Simulation summary

We ran r2SCAN on tetragonal Al1 Li2 Si3 [P-4m2, #115] and found that its spectral bandwidth of optical hyperbolicity is 0.34 eV, its chroma in the L*a*b* color space is 5, its CIELAB L* is 71, its a* value is -2, its b* value is -5 and its lowest plasma energy ħω_p over all polarisations is 1.75 eV.
When trigonal Ba2 Pt1 [P-3m1, #164] is calculated with r²SCAN+rVV10, the density ρ is 5.83 g cm⁻³, the E_hull (compound itself excluded from the hull) is -18 meV per atom, the cohesive energy is 4.19 eV per atom and the DOS(EF) is 0.44 per eV per atom.
We ran r²SCAN+rVV10 on rhombohedral Ag1 Na1 Sn2 Te3 [R3m, #160] and found that its cell volume per atom is 29.8 Å3/atom.
We ran r2SCAN on trigonal B4 Ga1 Nb1 Ta2 [P3m1, #156] and found that its density ρ is 10.55 g cm⁻³, its E_hull (compound itself excluded from the hull) is 50 meV per atom, its cohesive energy is 6.93 eV per atom and its DOS(EF) is 0.32 per eV per atom.
We ran r²SCAN+rVV10 on RbLaS2 [R-3m] and found that its cell volume per atom is 30.4 Å3/atom. As measured, it has a volume of 30.54 Å³/atom (293 K, diffraction).
When rhombohedral Cu1 Li1 Mg2 N2 [R3m, #160] is calculated with r2SCAN, the formation enthalpy is -0.43 eV per atom.
When LuCrB4 [Cmmm] is calculated with r2SCAN, the density ρ is 7.94 g cm⁻³, the E_hull (compound itself excluded from the hull) is 6 meV per atom, the cohesive energy is 6.16 eV per atom and the DOS(EF) is 0.03 per eV per atom.
When monoclinic O6 Re1 V1 [C2, #5] is calculated with HSE06, the cell volume per atom is 13.3 Å3/atom.
We ran r2SCAN on trigonal dihafnium nitride [P-3m1, #164] and found that its cell volume per atom is 15.5 Å3/atom.
When Bi2O2BrCl3 [Cm] is calculated with r²SCAN+rVV10, the electric field gradient Vzz at the Br site is 118.39 10²¹ V/m², the asymmetry parameter of the electric field gradient at the bromine site is 0.05, the NQR transition frequency ν(⁷⁹Br) is 442.1 MHz and the quadrupole coupling constant (QCC) of bromine-79 is 883.7 MHz.
We ran r²SCAN+rVV10 on triclinic Bi1 F6 H1 [P-1, #2] and found that its formation enthalpy is -1.90 eV per atom.
We ran DD-r²SCANH with spin-orbit coupling on orthorhombic As1 Au1 Na2 [Cmcm, #63] and found that its theoretical band gap is 0.62 eV.
We ran r2SCAN on tetragonal B1 C2 Ca2 Li1 [P4/mbm, #127] and found that its density ρ is 2.18 g cm⁻³, its cohesive energy is 4.60 eV per atom and its DOS(EF) is 0.31 per eV per atom.
When FeSi-type OsSi [P213] is calculated with r2SCAN, the cell volume per atom is 13.5 Å3/atom. Measurements on it find a volume of 13.22 Å³/atom (diffraction).
When chalcopyrite cadmium tin diarsenide is calculated with r²SCAN with spin-orbit coupling, the E_inv (r2SCAN, negative for inverted bands) is -0.14 eV.
We ran r2SCAN on hexagonal germanium(II) iodide [P63mc, #186] and found that its high-frequency dielectric constant is 7.26.